Compound	Space group	Case	Method	Remark	Result	measured
TiTaSnS6	P3m1	at 4 GPa	DFT-r2SCAN	-	calculated band gap 0.00 eV	-
orthorhombic CsSnBr2I	Amm2	-	DFT-PBEsol	-	volume 40.9 Å³ per atom	-
tetragonal PbTiO3	P4mm	-	GLLB-SC	-	hole mass (harmonic mean over directions) 0.550 m_e	-
β-Sn	I41/amd	-	DFT-PBE	-	density of states within about 0.2 eV of the Fermi level 0.482 states/eV per atom; mean Fermi velocity 12.67 10⁵ m/s	-
hexagonal Ta3AlC2	P6_3/mmc	+3.6% biaxial strain in the (0001) plane	DFT-r2SCAN	-	density of states within about 0.4 eV of the Fermi level 0.289 states/eV per atom; energy relative to the unstrained cell 46.28 meV/atom; mean in-plane stress, positive in tension 13.70 GPa	-
HfZr2CN2	P-3m1	-	PET-OMat-S (machine-learned potential)	-	bulk modulus 229 GPa	-
Ba3Ti2SnO9	Amm2	+0.8% uniaxial strain along [001]	DFT-PBE	-	volume 13.6 Å³ per atom	-
trigonal ZnSnPAs	P3m1	-	DFT-HSE06	-	calculated smallest direct gap 0.569 eV	-
orthorhombic Co2P	-	-2.25% uniaxial strain along [001]	DFT-PBEsol	-	longest distance from P to its first shell of neighbours 2.499 Å; mean transverse strain 0.909 %	-
tetragonal NbSiO4	I4_1md	-	DFT-r2SCAN	doubtful: a missing or small moment may come from starting with too little spin, or none	density of states within about 0.4 eV of the Fermi level 0.396 states/eV per atom	-
purple plague (AuAl2)	-	at 4 GPa	MS2	-	volume 17.6 Å³ per atom	AuAl2 (Fm-3m) at ambient pressure: volume = 18.00 Å³/atom (diffraction)
monoclinic Zr2Ti2Hf3Si5	C2	at 6 GPa	PW91	-	density of states within about 0.4 eV of the Fermi level 0.686 states/eV per atom	-
monoclinic Si4GeSn3	Cm	-1.2% biaxial strain in the (001) plane	DFT-PBE	-	calculated band gap 0.00 eV	-
monoclinic Mg2Cd6S3Se5	Cm	+2% biaxial strain in the (001) plane, other dimensions held	DFT-PBE	-	hole mass (harmonic mean over directions) 0.347 m_e; energy relative to the unstrained cell 6.326 meV/atom; mean in-plane stress, positive in tension 1.971 GPa	-
trigonal Hf3S4Se2	P-3m1	-	DFT-r2SCAN	doubtful: it includes the strain energy of another functional's geometry	formation energy -1.72 eV per atom	-
trigonal Pd3P2S8	P-3m1	-	PBE0@PBE	-	calculated band gap 3.25 eV	optical gap = 2.2 eV (trigonal, approximate)